DFT results

Crystal & Space group & Theory & Atomic volume [Å³ per atom] & experimental value \\
\hline
diplatinum silicide & I4/mmm & revPBE & 16 & volume 15.49 Å³/atom (diffraction) \\